DFT results

- InGaAlSb3 (P1), P1 order with 56% unlike pairs: GGA-PBEsol ΔE_f -0.09 eV/atom
- CoNiGeSi (P4mm): GGA-PBEsol (remark: doubtful) DOS near E_F (about ±0.2 eV) 0.492 states/eV per atom
- CsCl-type ScAg: r²SCAN volume 20.0 Å^3/atom; vs experiment: volume 19.86 Å³/atom (diffraction)
- InGa3O6 (Cm): HSE06@PBE calculated band gap E_g 3.30 eV; vs experiment: (In0.25Ga0.75)2O3 (alloy): band gap 4.55 eV (film)